First-principles data

hexagonal WSi2 (space group P6222) (+2% biaxial strain in the (10-10) plane, other dimensions held) was studied in HSE06 hybrid DFT, where its computed smallest direct gap equals 0.995 eV.
scheelite-type LuVO4 (space group I4_1/a) was studied in DFT (PBEsol) (remark: without LO-TO splitting), where its highest zone-center phonon equals 827 cm-1. Measurements on LuVO4 (I41/a) find a highest zone-centre phonon of 830 cm⁻¹ (Raman).